When orthorhombic RuB₂ is calculated with r2SCAN, the computed bandgap is 0.00 eV. In the lab, it shows a band gap of 0 eV (orthorhombic layered, puckered boron honeycomb, metallic, no gap).
We ran r2SCAN on K₂Pt₄B (I4/mmm) and found that its computed bandgap is 0.00 eV.
When ScFeCo₄ (F4̄3m) is calculated with r2SCAN, the computed bandgap is 0.00 eV.
When Ba₂ZnWO₆ (P6₃mc) is calculated with HSE06, the computed bandgap is 4.74 eV.
We ran HSEsol on K₃Cu₃PN (R3m) and found that its computed bandgap is 2.18 eV.
We ran r2SCAN+rVV10 on stannite Cu2CdSiTe4 (I-42m) and found that its computed bandgap is 0.75 eV.
When alpha-ThCl₄ is calculated with r2SCAN+rVV10, the computed bandgap is 4.17 eV.
When FeF₃ (Cmcm) is calculated with r2SCAN+U, the computed bandgap is 3.70 eV.
We ran HSE06 on ScSbO₄ (I4̄) and found that its computed bandgap is 5.55 eV.
When trigonal Rb₂GeF₆ is calculated with HSE06, the computed bandgap is 8.64 eV.
We ran HSE06 on Li2Ba2BeSi5O14 (P21) and found that its computed bandgap is 6.37 eV.
We ran r2SCAN+rVV10 on BaCr₂Bi₂ (I4/mmm) and found that its computed bandgap is 0.00 eV.
We ran PBE on urea (CH₄ON₂) (P4̄2₁m) and found that its computed bandgap is 4.98 eV. In the lab, it shows an optical gap of 6.18 eV (optical data).
We ran PBE on LuFe₈Co₄ (I4/mmm) and found that its computed bandgap is 0.00 eV.
When CdTe (I4/mmm) is calculated with PBE, the computed bandgap is 1.20 eV. Measurements on CdTe (F-43m) find a band gap of 1.49 eV (300 K).
When BaBe₂Al₂HfO₈ (P3̄) is calculated with HSE06, the computed bandgap is 6.10 eV.
We ran r2SCAN on DyRh₃PtPb (R3m) (remark: 4f levels left out) and found that its computed bandgap is 0.00 eV.
When Li2Mn2O5 (C2) is calculated with r2SCAN+U, the computed bandgap is 1.75 eV.
We ran PBE0 on CsRbF₄ (I4₁/amd) and found that its computed bandgap is 5.36 eV.
We ran HSEsol on Cs₂KSb (F4̄3m) and found that its computed bandgap is 1.53 eV.
When zavaritskite (BiOF) (P4/nmm) is calculated with HSE06, the computed bandgap is 4.53 eV. Experiment gives it a band gap of 3.64 eV.
We ran HSE06 on TlAgF₆ (P42₁2) and found that its computed bandgap is 3.16 eV.
We ran an optimally tuned hybrid with spin-orbit coupling on Cu₂MgZrO₄ (C2/m) and found that its computed bandgap is 3.72 eV.
We ran HSE06 on Cs3TlPoS (Pmn21) and found that its computed bandgap is 2.12 eV.